[LAK] B2CNi2Y (I4/mmm): C33 = 277 GPa, C44 = 67.6 GPa, C66 = 145 GPa [lab value: C33 256.1 GPa (77 K, ultrasonic phase method), C44 64.4 GPa (single crystal, 300 K, resonant ultrasound spectroscopy), C66 142 GPa (300 K, ultrasound)]
[PBE0] Y3Fe5O12 (Ia-3d): total magnetic moment per atom = 0.25 Bohr magnetons per atom [lab value: saturation moment per atom 0.25 μB (garnet)]
[PBE+D3] FeGe3K2Se8 (P21) (remark: D3 may have made this false): ΔHf = -0.53 eV/atom
[PBE+U] Ba2O6WZn (Fm-3m): static relative permittivity = 42.2 [lab value: static permittivity 28.1 (ceramic, at 8 GHz, sintered at 1340 C)]
[r2SCANh] orthorhombic ErFeO3 (remark: 4f moments left out): Fe spin magnetic moment ms = 3.92 μB [lab value: ordered moment 4.6 μB (for Fe, 43 K)]
[DFT (PBEsol)] rhombohedral B4C: orientation-averaged shear modulus G = 172 GPa, aggregate Young's modulus = 415 GPa, Poisson's ratio of a randomly oriented polycrystal = 0.204, C11 = 503 GPa, C12 = 126 GPa, C13 = 79.2 GPa [lab value: shear modulus 200 GPa, Young's modulus 450 GPa (rhombohedral, 293 K), Poisson's ratio 0.188 (ceramic, hot pressed, 0.8% voids)]
[rVV10] rutile O2Ti (P42/mnm): C33 = 466 GPa, C44 = 115 GPa, C66 = 215 GPa [lab value: C33 483.95 GPa (rutile, single crystal, 298 K), C44 125 GPa (rutile, single crystal, 293 K), C66 194.8 GPa (rutile, single crystal, 298 K, adiabatic)]
[HSE06+D3] Ti2InC (P63/mmc): unit-cell edge length a = 3.069 angstrom, cell parameter along the c axis = 13.869 angstrom [lab value: a = 3.13, c = 14.06 Å (MAX phase)]
[r2SCAN+rVV10] hcp Er: orientation-averaged shear modulus G = 32.6 GPa, aggregate Young's modulus = 79.0 GPa, Poisson's ratio of a randomly oriented polycrystal = 0.211, C11 = 92.4 GPa, C12 = 31.7 GPa, C13 = 17.6 GPa [lab value: shear modulus 29.6 GPa (low reliability), Young's modulus 69.9 GPa (CRC handbook value), Poisson's ratio 0.237 (polycrystal, 295 K), C11 86.34 GPa (hexagonal, single crystal, 298 K), C12 29.4 GPa (hexagonal, single crystal, 298 K), C13 22.7 GPa (hcp, single crystal, 298 K, adiabatic)]
[r2SCAN+rVV10] chalcopyrite P2SnZn (I-42d): bulk elastic modulus = 76 GPa [lab value: bulk modulus 69.4 GPa (chalcopyrite, 298 K)]
[r2SCAN0] orthorhombic F3Y: computed VBM–CBM gap = 11.64 eV
[HSEsol] rhombohedral Bi2Te3: ΔHf = -0.25 eV/atom [lab value: formation enthalpy -77.4 kJ/mol (298 K)]
[hybrid DFT (HSE06)] perovskite YTiO3 (Pnma): bulk elastic modulus = 190 GPa [lab value: bulk modulus 163 GPa (GdFeO3-type perovskite, isothermal, from high-pressure compression)]
[DFT-LDA] covellite CuS (P63/mmc) (remark: the same as without the splitting, since it is a metal in LDA): highest Γ-point phonon frequency including LO-TO splitting = 456 cm⁻¹
[HSE06+D3] C3Cr7 (Pnma): total magnetic moment per atom = 0.37 Bohr magnetons per atom
[rVV10] D0a NbNi3: V/N = 12.6 Å³/atom [lab value: volume 12.44 Å³/atom (diffraction)]
[DD-r2SCANH with spin-orbit coupling] calcite-type GaBO3 (R-3c), on the r2SCAN structure: computed VBM–CBM gap = 7.92 eV
[HSEsol] Ba3Ta2Se9 (P21/c): ΔHf = -1.47 eV/atom
[hybrid DFT (HSE06)] sigma-phase AlTa2: unit-cell edge length a = 9.910 angstrom, cell parameter along the c axis = 5.153 angstrom [lab value: a = 9.828, c = 5.232 Å (Nb2Al type)]
[DD-RSH-CAM] Ba2GaTe5Y (Cmc21), geometry optimized at the r²SCAN+rVV10 level: computed minimum direct energy gap = 1.35 eV [lab value: band gap 1.08 eV (powder, diffuse reflectance)]
[r2SCAN-L] orthorhombic Br2Pb: unit-cell edge length a = 8.117 angstrom, b-axis length = 4.758 angstrom, cell parameter along the c axis = 9.764 angstrom [lab value: a = 8.059, b = 4.732, c = 9.54 Å (diffraction, on the paper's own axes)]
[hybrid DFT (HSE06)] LaP12Ru4 (Im-3): C33 = 332 GPa, C44 = 118 GPa, C66 = 118 GPa
[r2SCAN, Reuss's bound, as under hydrostatic pressure] Ca2CuO3 (Immm): bulk elastic modulus = 121 GPa
[HSE06+D3] fluorite O2Th: C33 = 395 GPa, C44 = 85.3 GPa, C66 = 85.3 GPa [lab value: C44 79.48 GPa (fluorite, single crystal, 300 K, time-domain Brillouin scattering)]
[HSE06, corrected for spin-orbit coupling] rhombohedral Br6Cs4Pb: computed minimum direct energy gap = 3.96 eV [lab value: optical gap 3.94 eV (single crystal, 295 K, optical absorption)]
[HSE06+D3] B2 ScCu (Pm-3m): unit-cell edge length a = 3.194 angstrom [lab value: a = 3.256 Å (diffraction)]
[r2SCANh] iridarsenite (As2Ir): unit-cell edge length a = 6.066 angstrom, b-axis length = 6.077 angstrom, cell parameter along the c axis = 6.166 angstrom, lattice angle β = 112.96 deg [lab value: a = 6.055, b = 6.072, c = 6.159 Å (powder, on the paper's own axes)]
[revPBE+D3] inverse spinel CuFe2O4 (Imma) (remark: D3 may have made this false): total magnetic moment per atom = 0.14 Bohr magnetons per atom [lab value: CuFe2O4 (spinel, Fd-3m): saturation moment per atom 0.186 μB (0 K)]
[MS2] PbCl2-type S2Th (Pnma): V/N = 22.2 Å³/atom [lab value: volume 22.25 Å³/atom (diffraction)]
[DFT (r2SCAN)] beta-K2O4S (remark: the highest of several in any direction): long-wavelength LO phonon frequency ωLO = 1189 cm⁻¹
[DFT (r2SCAN)] LaIr2 (Fd-3m): ΔHf = -0.78 eV/atom
[r2SCANh] O4PSm (P21/c): V/N = 11.8 Å³/atom [lab value: volume 11.76 Å³/atom (diffraction)]